[r²SCAN] AgF7MgPb (space group Imma): volume = 16.1 Å³ per atom
[HSE06] GeH (space group P63mc): volume = 20.7 Å³ per atom
[r²SCAN] AgCa3Mg2Pb3 (space group P-6m2): volume = 27.7 Å³ per atom
[r2SCAN+rVV10] Br2NiS2Sn (space group R-3m): volume = 23.3 Å³ per atom
[PBEsol] SrCaAg2Bi2 (space group P21/m): volume = 27.2 Å³ per atom
[r²SCAN] CsGaO2 (space group Ima2): volume = 17.9 Å³ per atom
[r²SCAN] Ga2Se3 (space group R3m): volume = 24.2 Å³ per atom; vs observed: Ga2Se3 (Cc): volume 24.56 Å³/atom (diffraction)
[r²SCAN] H2MgSc2 (space group I4/mmm): volume = 14.6 Å³ per atom
[r²SCAN] BiAlO3 (space group Cm): volume = 11.9 Å³ per atom
[r²SCAN] Ti6OsSb (space group P4/mmm): volume = 16.8 Å³ per atom
[r²SCAN] BeK4Sb2 (space group R-3m): volume = 40.6 Å³ per atom
[r2SCAN+rVV10] InO2Sc (space group R3m): volume = 14.8 Å³ per atom
[optB86b-vdW] WMoTe4 (space group P-6m2): volume = 25.4 Å³ per atom
[r2SCAN+rVV10] CsMo4S8 (space group P-1): volume = 24.4 Å³ per atom
[r2SCAN+rVV10] Cl2PZr2 (space group P63/mmc): volume = 20.7 Å³ per atom
[r2SCAN+rVV10] cotunnite-type SrCl2 (space group Pnma): volume = 25.3 Å³ per atom; vs observed: SrCl2 (Fm-3m): volume 28.30 Å³/atom (diffraction)
[r2SCAN+rVV10] KLiO (space group P4/nmm): volume = 12.7 Å³ per atom
[r²SCAN] Al2C3PaY (space group Cm): volume = 14.4 Å³ per atom
[r2SCAN+rVV10] MgNa2Sn (space group P63/mmc): volume = 27.2 Å³ per atom; vs observed: volume 27.85 Å³/atom (293 K, diffraction)
[r2SCAN+D4] hexagonal Ge2Sb2Te5 (space group P-3m1): volume = 30.7 Å³ per atom
[PBEsol] HfSn (space group P213): volume = 21.9 Å³ per atom; vs observed: volume 21.88 Å³/atom (diffraction)
[r²SCAN] La7Al (space group P-6m2): volume = 33.5 Å³ per atom
[HSE06] F4Hf3O4 (space group Cmmm): volume = 13.6 Å³ per atom
[r²SCAN] Cl4O2Rb2U (space group C2/m): volume = 26.9 Å³ per atom